We ran PBEsol+U+SOC on PbFCl-type NdSF and found that its net magnetization is 0.98 μB per atom.
We ran r2SCAN-L on 2H-GaP and found that its atomic volume is 20.3 Å³ per atom. Experiment gives GaP (F-43m) a volume of 20.24 Å³/atom (diffraction).
We ran GGA-PBEsol on tetragonal GdLuTi4Ir4 (P4/mmm) ((1,1) superlattice) and found that its net magnetization is 0.75 μB per atom.
When monoclinic Sn3Pb3SeSTe4 (Pm) ((1,1) superlattice) is calculated with HSE06, the average distance from S to its 6 nearest neighbors is 3.052 angstrom and the average distance from Se to its 6 nearest neighbors is 3.098 angstrom.
We ran r2SCAN+rVV10 on orthorhombic YNi2SiGe (Pma2) ((2,2) superlattice) and found that its heat of formation is -0.81 eV per atom.
When orthorhombic FeN2 (Pnnm) is calculated with mBEEF, the atomic volume is 7.6 Å³ per atom.
When tetragonal MoAs (I41md) is calculated with LAK, the DOS within ~0.4 eV of E_F is 0.613 states/eV per atom.
We ran rVV10 on a 2D form of CoSe (bilayer, parallel stacking, Se over Se) and found that its DOS within ~0.2 eV of E_F is 1.042 states/eV per atom and its interlayer binding energy E_b of the two sheets is 0.396 J m-2.
We ran LAK on rhombohedral CeSnO4 (R-3m) ((1,1) superlattice) and found that its atomic volume is 12.4 Å³ per atom.
When tetragonal ordered CaSnAs0.5P0.5 (P4mm) is calculated with GGA-PBEsol, the DOS within ~0.4 eV of E_F is 0.229 states/eV per atom, the polycrystalline shear modulus in the Voigt-Reuss-Hill approximation is 27.80 GPa, the Young's modulus (Voigt–Reuss–Hill average) is 70.02 GPa, the elastic stiffness coefficient c11 is 83.82 GPa, the elastic stiffness coefficient c12 is 53.74 GPa and the elastic stiffness coefficient c13 is 15.14 GPa.
When rhombohedral ordered KTa0.5Nb0.5O3 (R3m) ((1,1) superlattice) is calculated with HSE06 (remark: doubtful: two programs disagree under PBEsol), the median energy of optical transitions is 9.044 eV.
When rhombohedral ordered Ta1.5Nb1.5Zn (R32) ((1,1) superlattice) is calculated with revTPSS, the DOS within ~0.4 eV of E_F is 1.250 states/eV per atom.
When Ti2CuAl2 (I4mm) is calculated with r²SCAN, the calculated band gap is 0.00 eV.
We ran GGA-PBEsol on HfTiAs (I4/mmm) (1 + 1 superlattice) and found that its atomic volume is 17.5 Å³ per atom.
When tetragonal Hf2ZrGeN4O2 (P4mm) ((1,1) superlattice) is calculated with HSE06, the calculated density is 6.238 g cm⁻³, the mean NN distance is 1.956 angstrom, the a is 3.893 angstrom, the c is 10.70 angstrom, the average distance from Zr to its 5 nearest neighbors is 2.094 angstrom and the average distance from Ge to its 5 nearest neighbors is 1.983 angstrom.
When a sheet of InSb2Se (two layers, parallel, Sb over Sb) is calculated with mBEEF (remark: doubtful), the E_vac − E_F is 5.52 eV.
We ran GGA-PBEsol on orthorhombic MnCoGe and found that its net magnetization is 1.19 μB per atom. Measurements on it find a net moment of 1.38 μB/atom.
We ran HSE06 on rhombohedral Zn2HfSnO6 (R3) ((1,1) superlattice) (remark: doubtful: two programs disagree under PBEsol) and found that its c is 14.20 angstrom.
We ran r²SCAN on hexagonal NbNi3 (P63/mmc) and found that its calculated density is 9.282 g cm⁻³, its mean NN distance is 2.498 angstrom, its a is 5.091 angstrom, its c is 4.287 angstrom and its average distance from Nb to its 12 nearest neighbors is 2.583 angstrom.
We ran SevenNet-0 (machine-learned potential) on tetragonal Mg2TiVIr2Zn2 (P-4m2) ((1,1) superlattice) and found that its atomic volume is 15.2 Å³ per atom.
When cubic CrCu3 (Pm-3m) is calculated with PBEsol+SOC (remark: not the ground state; doubtful), the net magnetization is 1.02 μB per atom.
We ran HISS on triclinic MgMnW2O8 (P-1) ((2,2) superlattice) (remark: not the ground state) and found that its net magnetization is 0.42 μB per atom.
When orthorhombic ordered Zr0.5Ti0.5TaV2Ge2 (Pmm2) ((1,1) superlattice) is calculated with PET-OMat-S (machine-learned potential), the B_0 is 168 GPa.
We ran GGA-PBEsol on orthorhombic Ti4InPb (Amm2) ((1,1) superlattice) (remark: doubtful: it relaxed to a cell whose proportions differ from the given one's by over 8%) and found that its heat of formation is -0.15 eV per atom.